Computed values

Task: estimate the DFT-r2SCAN result for silver indium diselenide [#166].
Answer: atomic volume 22.6 A^3/atom
In the lab, AgInSe2 (I-42d) shows a volume of 27.00 Å³/atom (diffraction).

Task: estimate the r²SCAN+SOC result for Zn4Pd4Ba3 [#217].
Answer: atomic volume 23.4 A^3/atom

Task: estimate the DFT-r2SCAN result for zircon terbium vanadate.
Answer: atomic volume 13.5 A^3/atom
Experimentally, it has a volume of 13.44 Å³/atom (diffraction).

Q: What does DFT-r2SCAN give for ScBaP [#129]?
A: The atomic volume is 32.3 A^3/atom.